Simulation summary

DFT-PBEsol run on zinc-blende aluminum antimonide, -0.8% biaxial strain in the (001) plane finished: volume per atom = 29.0 Å3/atom [expt.: unstrained AlSb (F-43m): volume 28.86 Å³/atom (diffraction)]
DFT-PBEsol run on CuAl2O2S2 (Imma, No. 74), +1.5% uniaxial strain along [010] finished: volume per atom = 13.0 Å3/atom
SevenNet-0 (machine-learned potential) run on Y3ScSi6N8O6 (Cm, No. 8), -0.5% uniaxial strain along [100] finished: volume per atom = 11.8 Å3/atom
PET-OMAD-S+D3(BJ) (machine-learned potential) run on sinoite (disilicon dinitride oxide), -2.4% biaxial strain in the (010) plane finished: volume per atom = 11.3 Å3/atom [expt.: unstrained Si2N2O (Cmc21): volume 11.81 Å³/atom (diffraction)]
DFT (r2SCAN) run on TlScSe2 (R-3m, No. 166) finished: volume per atom = 26.2 Å3/atom
DFT-PBE run on NiFe (P-6m2) finished: volume per atom = 11.3 Å3/atom [expt.: NiFe (P4/mmm): volume 11.49 Å³/atom (diffraction)]
DFT-PBE run on PbSiO4 (C2221, No. 20) finished: volume per atom = 18.5 Å3/atom
r2SCAN+D3(BJ) run on TaMo2ReS8 (Pmm2, No. 25), -0.5% biaxial strain in the (010) plane finished: volume per atom = 17.9 Å3/atom